First-principles data

compound; space group; system; functional; result; experiment
Fe2Pd6Au; Fmmm; -; r2SCAN meta-GGA; "a-axis length 3.929 Å; b 11.44 Å; c lattice constant 11.80 Å"; -
HfZr2Ti5N8; R3m; -; r2SCAN meta-GGA; "a-axis length 3.093 Å; c lattice constant 60.34 Å"; -
high-temperature tetragonal NbPO5; -; substitutional tantalum on the niobium site (Ta_{Nb}), on 1 of 4 sublattice sites; r2SCAN meta-GGA; "a-axis length 6.433 Å; c lattice constant 4.067 Å; mean distance between the dopant and its 5 nearest neighbours 1.944 Å; relative change in volume per atom -0.416 %"; -
TaNbO5; C2/m; substitutional zirconium on the niobium site (Zr_{Nb}), on 1 of 4 sublattice sites; r2SCAN meta-GGA; "a-axis length 13.83 Å; b 7.753 Å; c lattice constant 3.861 Å; mean distance between the dopant and its 6 nearest neighbours 2.087 Å; relative change in volume per atom 1.618 %"; -
LaMnSi; P4/nmm; -; DFT (PBEsol); "a-axis length 3.979 Å; c lattice constant 7.509 Å"; a = 4.181 Å
TaWSiC3; Cm; -; r2SCAN meta-GGA; "a-axis length 5.517 Å; b 3.183 Å; c lattice constant 8.459 Å; density ρ 9.589 g/cm^3; average nearest-neighbor distance 1.980 Å; average distance from W to its 4 nearest neighbors 2.056 Å"; -
Ga3Al3As4Sb2; P3m1; substitutional silicon on the aluminum site (Si_{Al}) (site 3 of 3), on 1 of 12 sublattice sites; r2SCAN meta-GGA; "a-axis length 4.146 Å; c lattice constant 20.18 Å; mean distance between the dopant and its 4 nearest neighbours 2.536 Å; relative change in volume per atom 0.304 %"; -
ilmenite-type ZnTiO3; R-3; -; DFT (PBEsol); "a-axis length 5.063 Å; c lattice constant 13.83 Å; density ρ 5.232 g/cm^3; average nearest-neighbor distance 1.899 Å; average distance from Zn to its 6 nearest neighbors 2.119 Å"; a = 5.078, c = 13.924 Å (single crystal, single-crystal X-ray diffraction), density = 5.16 g/cm³
Ti3InN; R-3m; -; r2SCAN meta-GGA; "a-axis length 5.942 Å; c lattice constant 7.177 Å"; -
KEuSiS4; P21/m; -; DFT (PBEsol); "a-axis length 6.583 Å; b 6.119 Å; c lattice constant 8.759 Å"; -
Ga7P4As3; Cm; -; r2SCAN meta-GGA; "a-axis length 17.07 Å; b 3.921 Å; c lattice constant 9.597 Å"; -
Bi2O2Te; I4/mmm; -; DFT (PBEsol); "a-axis length 3.968 Å; c lattice constant 12.62 Å"; a = 3.98, c = 12.7 Å (tetragonal layered)
In2Ga3Sb5; F222; substitutional selenium on the antimony site (Se_{Sb}) (next to 4 In and 2 Sb), on 1 of 15 sublattice sites; r2SCAN meta-GGA; "a-axis length 3.218 Å; b 7.847 Å; c lattice constant 39.69 Å; mean distance between the dopant and its 6 nearest neighbours 3.056 Å; relative change in volume per atom -0.266 %"; -
1T-PtSe2; -; substitutional lutetium on the platinum site (Lu_{Pt}), on 1 of 9 sublattice sites; r²SCAN+D3(BJ); "a-axis length 3.715 Å; c lattice constant 5.644 Å; mean distance between the dopant and its 6 nearest neighbours 2.731 Å; relative change in volume per atom 6.394 %"; -
Mn3FeAl4; P4/mmm; substitutional gallium on the iron site (Ga_{Fe}), on 1 of 4 sublattice sites; DFT (PBEsol); "a-axis length 2.757 Å; c lattice constant 13.28 Å; mean distance between the dopant and its 8 nearest neighbours 2.577 Å; relative change in volume per atom 3.283 %"; -
BaYCuTe3; Cmcm; substitutional bromine on the tellurium site (Br_{Te}) (6-fold site), on 1 of 18 sublattice sites; r2SCAN meta-GGA; "a-axis length 4.432 Å; b 14.91 Å; c lattice constant 11.43 Å; average distance from the dopant site to its nearest neighbor 3.071 Å; relative change in volume per atom -0.390 %"; -
NbRu2RhAl2; P4mm; Co substituting for Ru (14-fold site), 1 in 8; r2SCAN meta-GGA; "a-axis length 3.031 Å; c lattice constant 9.164 Å; mean distance between the dopant and its 14 nearest neighbours 2.810 Å; relative change in volume per atom -1.227 %"; -
Zr2Zn3In3; Pmmm; substitutional hafnium on the zirconium site (Hf_{Zr}), on 1 of 8 sublattice sites; r2SCAN meta-GGA; "a-axis length 4.244 Å; b 4.248 Å; c lattice constant 8.417 Å; mean distance between the dopant and its 12 nearest neighbours 2.985 Å; relative change in volume per atom -0.235 %"; -
LaSc3Zn4; P4/mmm; substitutional magnesium on the scandium site (Mg_{Sc}) (site 2 of 3), on 1 of 12 sublattice sites; r2SCAN meta-GGA; "a-axis length 4.875 Å; c lattice constant 6.918 Å; mean distance between the dopant and its 14 nearest neighbours 3.259 Å; relative change in volume per atom 0.051 %"; -
SrLaTi2O6; Pmn21; substitutional carbon on the oxygen site (C_{O}) (site 3 of 4), on 1 of 24 sublattice sites; r2SCAN meta-GGA; "a-axis length 7.797 Å; b 5.573 Å; c lattice constant 5.581 Å; mean distance between the dopant and its 2 nearest neighbours 1.935 Å; relative change in volume per atom 0.506 %"; -
Zr5Te4; I4/m; substitutional tantalum on the zirconium site (Ta_{Zr}) (12-fold site), x_Ta = 4%; r2SCAN meta-GGA; "a-axis length 10.82 Å; c lattice constant 3.883 Å; mean distance between the dopant and its 12 nearest neighbours 3.102 Å; relative change in volume per atom -0.598 %"; -
Ca3Cu2Zn2Sb4; P-3m1; -; r2SCAN meta-GGA; "a-axis length 4.441 Å; c lattice constant 15.65 Å"; -
Ba2ScZrO6; Fm-3m; substitutional molybdenum on the zirconium site (Mo_{Zr}), on 1 of 4 sublattice sites; r2SCAN meta-GGA; "a-axis length 8.334 Å; mean distance between the dopant and its 6 nearest neighbours 1.936 Å; relative change in volume per atom -1.984 %"; -
HgZn2S2Se; P3m1; substitutional gold on the mercury site (Au_{Hg}), on 1 of 4 sublattice sites; r2SCAN meta-GGA; "a-axis length 3.962 Å; c lattice constant 9.864 Å; mean distance between the dopant and its 4 nearest neighbours 2.458 Å; relative change in volume per atom -1.380 %"; -